Computed values

[SOGGA] BrClI2N4Zr4 in C2: computed electronic band gap = 1.68 eV
[hybrid DFT (HSE06)] Ba2ZnSeO6 in Fm-3m: computed electronic band gap = 1.42 eV
[DFT (PBEsol)] HfO8Ti3 in Immm, +0.8% [100] uniaxial strain: computed electronic band gap = 1.99 eV
[evGW0@r2SCAN] γ-InSe in R3m, +2.4% equibiaxial strain in (10-10), other strain components zero: computed electronic band gap = 1.41 eV [expt.: unstrained InSe (layered bulk crystal, polytype not specified, R3m): band gap = 1.35 eV (optical transmission)]
[DFT (PBEsol)] PdAu in Fd-3m: computed electronic band gap = 0.00 eV
[hybrid DFT (HSE06)] AgBaGaMg in R3m: computed electronic band gap = 0.00 eV
[DFT (r2SCAN)] CoNi3S2Se2 in Cmm2: computed electronic band gap = 0.00 eV
[hybrid DFT (HSE06)] NbS6W2 in Cm: computed electronic band gap = 0.00 eV
[hybrid DFT (HSE06)] 27H-CSi in P3m1, -0.5% biaxial strain parallel to (0001): computed electronic band gap = 2.84 eV [expt.: unstrained CSi (4H, P63mc): band gap = 3.26 eV (300 K)]
[RS-DDH] AgFPbTe in P4/nmm: computed electronic band gap = 1.28 eV
[DFT (PBEsol)] AgInS2 in R-3m, at 4 GPa: computed electronic band gap = 0.00 eV [expt.: AgInS2 (chalcopyrite, I-42d) at ambient pressure: band gap = 1.9 eV (298 K, low-temperature form)]
[DFT (r2SCAN)] Ge11Si in C222: computed electronic band gap = 0.45 eV
[HSEsol] NiPt3S8 in R-3m: computed electronic band gap = 0.63 eV
[SG4] Ta5W2 in C2/m, -1.5% biaxial strain in the (001) plane: computed electronic band gap = 0.00 eV
[r2SCANh] RuCuF6 in P-31c, on the lattice of RuAgF6: computed electronic band gap = 0.28 eV
[rev-vdW-DF2] GeH4 in C2/c: computed electronic band gap = 1.50 eV
[hybrid DFT (HSE06)] CsS3I in R3m: computed electronic band gap = 2.47 eV
[hybrid DFT (HSE06)] chalcopyrite ZnGeP2 in I-42d, -0.5% biaxial strain in the (110) plane: computed electronic band gap = 1.94 eV [expt.: unstrained ZnGeP2 (chalcopyrite, I-42d): band gap = 2.2 eV (0 K, direct)]
[DFT (PBEsol)] CoNi5Pt4 in P4/mmm: computed electronic band gap = 0.00 eV
[HSEsol] Au4Ti in I4/m, +2% equibiaxial strain in (001), other strain components zero: computed electronic band gap = 0.00 eV
[AM05] rock salt BrK, +3% [111] uniaxial strain: computed electronic band gap = 4.48 eV [expt.: unstrained BrK (Fm-3m): band gap = 7.5 eV]
[sX-LDA] Li2Pb2Se3 in C2/m: computed electronic band gap = 0.65 eV
[SCAN+rVV10] NbPtSe3Te in Cm: computed electronic band gap = 0.00 eV
[hybrid DFT (HSE06)] Be2CdHgS4 in I-42m: computed electronic band gap = 2.68 eV
[PBEsol+D3(BJ)] C18H10F2N2O4 in P-1, pressure: 3 GPa: computed electronic band gap = 0.00 eV
[hybrid DFT (HSE06)] MoNbSe4 in Cmm2: computed electronic band gap = 0.00 eV
[DFT (PBEsol)] MgO8P2Sn in C2/m: computed electronic band gap = 2.91 eV
[DFT (r2SCAN)] Ag2HgGeTe4 in Pmn21: computed electronic band gap = 0.00 eV
[hybrid DFT (HSE06)] PbS2 in P63mc: computed electronic band gap = 0.74 eV
[DFT (r2SCAN)] Pb3S4 in Pbam (remark: doubtful: the gap is so narrow that the bands may be crossed or inverted): computed electronic band gap = 0.05 eV
[HSE06+D3] N in R-3c: computed electronic band gap = 9.53 eV [expt.: N2 (Pa-3): optical gap = 8.5 eV (film, 6 K, VUV absorption)]
[DFT (LDA)] La2ScInO6 in C2/m: computed electronic band gap = 4.08 eV